Simulation summary

formula; space group; system; theory; remark; computed VBM–CBM gap [eV]; measured
zinc-blende AlP; F-43m; -; DFT (r2SCAN); -; 1.90; band gap 2.52 eV (0 K, indirect)
RhAgCu4; Cm; on the lattice of NiAgCu4; DFT (LDA); -; 0.00; -
α-silicon nitride; -; (0001) plane strained biaxially by -0.75%; HSE06@PBE; -; 6.24; unstrained Si3N4 (P31c): optical gap 5.6 eV (powder, diffuse reflectance edge)
IrNi2PtSi2; No. 156; -; DFT (LDA); -; 0.00; -
Sb4Sn3; No. 176; under 4.5 GPa; hybrid DFT (HSE06); -; 0.00; -
Nb2O8TiV; No. 12; under +1.5% shear between [010] and [001]; DFT (PBE); -; 0.00; -
ordered Ga0.5Al0.5N; No. 8; -; HSE06@PBE; -; 4.05; -
O7TaY3; No. 67; -; r²SCAN0; -; 4.47; -
RhRu; No. 166; (11-20) plane strained biaxially by -2.25%; DFT (PBEsol); -; 0.00; -
O6Sc2SrTi; No. 26; -; hybrid DFT (HSE06); -; 3.80; -
ZrS2; P-3m1; -; DFT (r2SCAN); -; 0.99; band gap 1.82 eV
cubic strontium stannate; No. 221; -; HSE06@PBE; -; 3.18; SrSnO3 (Pnma): band gap 4.0 eV (approximate value)
CuGaO8W2; No. 3; (100)-plane biaxial strain: +1.5%, cell clamped out of plane; DFT (PBE); -; 0.51; -
CGe7Si8; No. 216; (001) plane strained biaxially by +1%; GFN1-xTB (tight binding); -; 0.00; -
ordered Hf0.5Zr0.5O2; No. 65; uniaxially strained by +1% along [100]; DFT (PBE); -; 3.64; -
SnSi2O6; C2; -; hybrid DFT (HSE06); -; 5.24; -
Ge4WZr; No. 3; (001)-plane biaxial strain: +1.5%, cell clamped out of plane; DFT (PBE); -; 0.00; -
Ag (elemental silver); -; -; SCAN; -; 0.00; band gap 0 eV (a metal, no gap)
ordered Hf0.25Ti0.75N; No. 65; (001) plane strained biaxially by +2%; DFT (PBEsol); -; 0.00; -
Ge7Si6Sn; No. 5; (100) plane strained biaxially by -1%; HSE06@PBE; -; 0.95; -
ordered Ga0.5Al0.5Sb; No. 156; (11-20) plane strained biaxially by -1.5%; WC; doubtful: the gap is so narrow that the bands may be crossed or inverted; 0.03; -
CaCl4Mg; -; 2D sheet; DFT (PBE); -; 5.50; -
alpha-sodium hydroxide; No. 63; P21/m starting geometry; GW (G0W0@PBE); -; 5.62; -
cubic K3Bi; Fm-3m; -; hybrid DFT (HSE06); -; 0.74; -